{"formula": "ZrSe2", "sg": "#166", "case": "2D slab, 2 monolayers", "xc": "TASK", "ionisation energy [eV]": 6.06, "observed": "ZrSe2 (P-3m1): ionisation energy = 6.12 eV (single crystal, (001) face, photoemission)"}
{"formula": "TaGaOCl4", "sg": "#5", "case": "2D slab, 2 monolayers", "xc": "r2SCAN meta-GGA", "ionisation energy [eV]": 7.14}
{"formula": "ZrTiI4", "case": "neutral Ti-on-Zr antisite in a sheet, 36-atom cell", "xc": "HLE16", "ionisation energy [eV]": 5.56}
{"formula": "MgBe2N2", "sg": "#164", "case": "(10-11) surface plane, 13.6-Å-thick slab", "xc": "WC", "ionisation energy [eV]": 4.05}
{"formula": "CdClI", "case": "F substitutional on Cl (FCl) in a sheet, on 1 of 12 sublattice sites", "xc": "HISS", "remark": "doubtful", "ionisation energy [eV]": 7.39}
{"formula": "B5PAs2Sb2", "sg": "#44", "case": "(0 1 0) surface plane, 6.9-Å-thick slab", "xc": "MS-PBEl", "ionisation energy [eV]": 4.89}
{"formula": "HfS2", "case": "Ti substituting for Hf in a sheet, 6.25% Ti", "xc": "rev-vdW-DF2", "ionisation energy [eV]": 6.67}
{"formula": "BaSn2O3", "sg": "#15", "case": "(1 1 0) surface plane, 15.0-Å-thick slab", "xc": "DFT (PBEsol)", "ionisation energy [eV]": 4.48}
{"formula": "InGa3P3Sb", "sg": "P3m1", "case": "(11-20) surface, 8.1 Å film", "xc": "r2SCAN meta-GGA", "ionisation energy [eV]": 5.24}
{"formula": "Ir2S3", "sg": "#60", "case": "(0 1 0) surface plane, 9.0-Å-thick slab", "xc": "vdW-DF2", "ionisation energy [eV]": 5.30}
{"formula": "ScAsSe", "sg": "#62", "case": "(0 0 1) surface plane, 4.5-Å-thick slab", "xc": "DFT (PBEsol)", "ionisation energy [eV]": 5.30}
{"formula": "ReSTe", "sg": "P-1", "case": "sheet, 2 layers", "xc": "TASK", "ionisation energy [eV]": 5.02}
{"formula": "MgCd2Hg2S5", "sg": "Imm2", "case": "(100) surface, 4.1 Å film", "xc": "HSEsol", "ionisation energy [eV]": 6.34}
{"formula": "AlSiCN", "sg": "#156", "case": "(11-20) surface plane, 9.3-Å-thick slab", "xc": "HSE06 hybrid DFT", "ionisation energy [eV]": 5.81}
{"formula": "VAlO3", "sg": "#11", "case": "(1 0 0) surface plane, 9.8-Å-thick slab", "xc": "r2SCAN+D3(BJ)-ATM", "remark": "not the ground state", "ionisation energy [eV]": 4.88}
{"formula": "Pt3TeS2Se3", "sg": "#8", "case": "2D slab, 3 monolayers", "xc": "BEEF-vdW", "remark": "doubtful", "ionisation energy [eV]": 4.88}
{"formula": "MgPb2I6", "sg": "#12", "case": "2D slab, 3 monolayers", "xc": "rVV10", "ionisation energy [eV]": 6.14}
{"formula": "MgVO3", "sg": "Cmcm", "case": "(110) surface, 14.0 Å film", "xc": "r2SCAN meta-GGA", "ionisation energy [eV]": 4.47}
{"formula": "Bi4Sb2SeTe8", "sg": "#8", "case": "2D slab, 2 monolayers", "xc": "HSE06+D3(BJ)", "remark": "doubtful", "ionisation energy [eV]": 5.44}
{"formula": "Cd3Hg2S4Te", "sg": "#44", "case": "(1 0 0) surface plane, 8.5-Å-thick slab", "xc": "r2SCAN meta-GGA", "ionisation energy [eV]": 5.59}
{"formula": "Ba4PBiO", "sg": "I4mm", "case": "(100) surface, 5.1 Å film", "xc": "r2SCAN+rVV10", "ionisation energy [eV]": 2.02}
{"formula": "InAlAsSb", "sg": "P3m1", "case": "(11-20) surface, 8.6 Å film", "xc": "HISS+SOC", "ionisation energy [eV]": 5.43}
{"formula": "CaMgSbI", "sg": "#166", "case": "2D slab, 1-layer-thick film", "xc": "PBEsol+D3", "ionisation energy [eV]": 5.12}
{"formula": "In2GaP2Sb", "sg": "#119", "case": "(1 0 0) surface plane, 10.5-Å-thick slab", "xc": "r2SCAN+rVV10", "ionisation energy [eV]": 4.73}